Relaxed structures from a DFT study of interstitial H in CdSe (P63mc)

They can include metastable forms and reference structures, such as a clean host or a free molecule. Learned potentials proposed many of the starting structures, and made any amorphous part.

A periodic cell (Cd24HSe24, charge +1), relaxed in r2SCAN+rVV10 with forces of up to 0.10 eV/Å left:
49
Lattice="8.6326 0 -7.0431 -4.3163 7.476 -7.0431 4.3163 7.476 7.0431" pbc="T T T"
Cd 4.312 4.953 -10.497
Cd 2.156 8.704 -10.489
Se 4.342 4.943 -7.862
Se 2.169 8.671 -7.861
Se 6.451 8.737 -7.935
Cd 2.182 6.178 -6.985
Cd 6.449 6.29 -7.017
Cd 8.609 9.927 -7.012
Cd 4.311 9.951 -7.004
Cd 0.142 10.044 -6.924
Cd 6.47 13.65 -6.941
Cd 7.987 2.843 -6.78
Se 4.353 2.487 -4.386
Se -2.168 6.198 -4.351
Se 2.169 6.221 -4.351
Se 6.493 6.213 -4.378
Se 4.33 9.939 -4.369
Se 8.62 9.96 -4.371
Se 8.638 2.49 -4.315
Se 0.028 9.969 -4.323
Se 6.49 13.701 -4.321
Cd 0.014 4.98 -3.515
Cd 4.332 4.978 -3.514
Cd -2.114 8.686 -3.529
Cd 2.191 8.704 -3.466
Cd 6.481 8.698 -3.487
Cd 10.778 8.721 -3.535
Cd 4.34 12.42 -3.501
Cd 0.016 12.466 -3.466
Cd 8.64 5 -3.444
Se 2.475 1.018 -0.935
Se 0.001 5.05 -0.864
Se 4.296 4.973 -0.867
Se 10.734 8.643 -0.875
Se 4.373 12.386 -0.854
Se 8.634 4.964 -0.817
Se 2.138 8.69 -0.827
Se 6.439 8.661 -0.847
Se -0.027 12.427 -0.832
H 1.218 1.604 -0.417
Cd 6.463 6.18 0.033
Cd 4.301 9.908 0.039
Cd 8.569 9.915 0.01
Cd 2.183 6.221 0.089
Cd 2.184 13.459 0.083
Se 2.168 6.213 2.712
Se 6.494 6.187 2.675
Se 4.316 9.961 2.695
Cd 6.488 8.706 3.4
